crystal, space group, method, remark, atomic volume [Å3/atom], experiment
CdAu, R-3m, PET-MAD-S 1.6 (machine-learned potential), doubtful: it relaxed to a cell whose proportions differ from the given one's by over 8%, 19.4, CdAu (Pm-3m): volume 18.30 Å³/atom (diffraction)